With HSE06 hybrid DFT, we obtain for Cu3LiGe2O6 [No. 12] a theoretical band gap of 2.51 eV. Experiment gives Bi2Ti2O7 (Fd-3m) a band gap of 3.0 eV. Calculations on cubic pyrochlore bismuth pyrotitanate with G0W0 with spin-orbit coupling yield a theoretical band gap of 3.59 eV. With HSE06+D3, we obtain for silver nitrate [No. 161] a theoretical band gap of 3.78 eV. With vdW-DF3-opt2, we obtain for Cs2Cl [P4/nmm] a theoretical band gap of 0.00 eV. With HSE06 hybrid DFT, we obtain for Pt2Pd3K4Cs6C10 [No. 12] a theoretical band gap of 2.05 eV. With HSE06 hybrid DFT, we obtain for OsTc3N2 [P63/mmc] a theoretical band gap of 0.00 eV. Calculations on BeCaSiO4 [No. 9] with HSE06 hybrid DFT yield a theoretical band gap of 6.74 eV. Calculations on Sc2Cu2O2SeS [No. 99] with HSE06 hybrid DFT yield a theoretical band gap of 2.38 eV. Calculations on Mg2Al2O5 [P-3m1] with HSE06 hybrid DFT yield a theoretical band gap of 3.85 eV. With r2SCAN meta-GGA, we obtain for TlBe2Pt2 [No. 139] a theoretical band gap of 0.00 eV. With r2SCAN meta-GGA, we obtain for SnTiO4 [No. 7] a theoretical band gap of 3.16 eV. Experiment gives BiOF (P4/nmm) a band gap of 3.64 eV (optical gap). Calculations on zavaritskite (bismuth oxyfluoride) [No. 129] with HSE06 hybrid DFT yield a theoretical band gap of 4.50 eV.